| Formula | Symmetry | Case | Functional | Remark | Volume [Å³ per atom] | lab value |
|---|---|---|---|---|---|---|
| tetragonal ScInO3 | I4/mcm | - | SevenNet-l3i5 (machine-learned potential) | - | 13 | - |
| hexagonal TiPdGe | P-62m | -3% uniaxial strain along [11-20] | PBEsol | - | 15 | unstrained TiPdGe (P-62m): volume 15.52 Å³/atom (293 K, diffraction) |
| trigonal InGaAl2N4 | P3m1 | - | SevenNet-0 (machine-learned potential) | - | 12 | - |
| rock-salt GeSe | - | - | LDA | - | 21 | GeSe (Pnma): volume 22.91 Å³/atom (diffraction) |
| tetragonal LuBiAl2O6 | P4/mmm | at 7.5 GPa | MACE-MPA-0+D3(BJ) (machine-learned potential) | - | 10 | - |
| tetragonal TlS | I4/mcm | - | PBE | - | 28 | volume 25.76 Å³/atom (diffraction) |
| monoclinic Ni8GeSi7 | Pm | - | PET-OMat-S (machine-learned potential) | - | 12 | - |
| monoclinic Na2Ni2B2O7 | Cc | - | PBE+U | - | 12 | - |
| rhombohedral MnZrO3 | R-3 | -1.6% uniaxial strain along [1-100] | PET-OMat-S (machine-learned potential) | - | 13 | - |
| Mg2AsCl | P3m1 | -2.4% biaxial strain in the (0001) plane | PBE+D3(BJ) | - | 22 | - |
| orthorhombic HfMnSi | Pnma | - | PET-OMat-S (machine-learned potential) | - | 15 | - |
| rhombohedral SrMgCl4 | R-3m | - | PET-MAD-S 1.6 (machine-learned potential) | - | 25 | - |
| monoclinic SrC2N2S2 | C2/c | -0.8% uniaxial strain along [010] | PBEsol | - | 18 | unstrained SrC2N2S2 (C2/c): volume 19.12 Å³/atom (diffraction) |
| trigonal Co3Cu4Pt | P3m1 | - | PBEsol | - | 12 | - |
| CrMoN2 | P-3m1 | - | PBE | doubtful | 9 | - |
| rhombohedral ZrMoC2 | R-3m | - | PBE | - | 12 | - |